First-principles data

GGA-PBEsol gives Cd4ZnS2Se3 (space group Imm2) an a-axis lattice constant of 4.150 Å, a b lattice parameter of 20.79 Å, a unit cell dimension c of 5.876 Å, a crystallographic density D_x of 5.346 g/cm^3, a nearest-neighbor distance averaged over all atoms of 2.478 Å and a separation of the closest pair of atoms of 2.330 Å.
PBE+D3 gives LaB6 (lanthanum hexaboride) (space group Pm-3m, cubic) a D(E) averaged from about 0.2 eV below to about 0.2 eV above E_F of 0.121 states/eV per atom.
PBE0@PBE gives a (100)-oriented surface of Pb1 Se2 Sn1 (space group P4/nmm, tetragonal) (8.7 Å thin film) an ionization potential (IP) of 5.08 eV.
PBE+D3(BJ) gives Ge1 O6 Sn1 Zn2 (space group R3, rhombohedral) a calculated max. energy gap near E_F of 1.166 eV and a calculated E_gap (HOMO-LUMO) of 1.166 eV.
GGA-PBEsol gives Ir1 La1 Si3 (space group I4mm, tetragonal) an atomic volume of 17.8 A^3/atom. Measurements on Ir1 La1 Si3 (I4mm) find a volume of 18.04 Å³/atom (diffraction).
GGA-PBE predicts that Ba1 Nb1 O3 (space group P63/mmc, hexagonal) (remark: doubtful: it includes the strain energy of another functional's geometry) has an enthalpy of formation of -2.68 eV/atom.
rev-vdW-DF2 predicts that a 2D form of Hf1 S2 Se2 Ti1 (space group Pm, monoclinic) (layer number N = 1) has a WF of 5.57 eV.
DFT-LDA predicts that neutral Sb on the Al site in AlSb (aluminium antimonide) (space group Cmcm, orthorhombic) (periodic cell with 32 atoms) has a D(E) averaged from about 0.4 eV below to about 0.4 eV above E_F of 0.388 states/eV per atom.
PBE0@PBE gives a 2D form of S1 Se1 Sn2 (space group Pmc21, orthorhombic) (layer number N = 1) a CBM depth below vacuum of 2.76 eV.
PET-OMat-S (machine-learned potential) predicts that Zr2N (space group P42/mnm) has an atomic volume of 16.2 A^3/atom.
GGA-PBEsol predicts that C at the N position (site 1 of 2) in β-trisilicon tetranitride (space group P63/m, hexagonal) (1/16 substitution) has a substitutional energy of 3.81 eV.
GGA-PBE gives a (001)-oriented surface of pyrite-type CdS2 (space group Pa-3, cubic) (6.3 Å thin film) a calculated minimum direct band gap of 1.471 eV.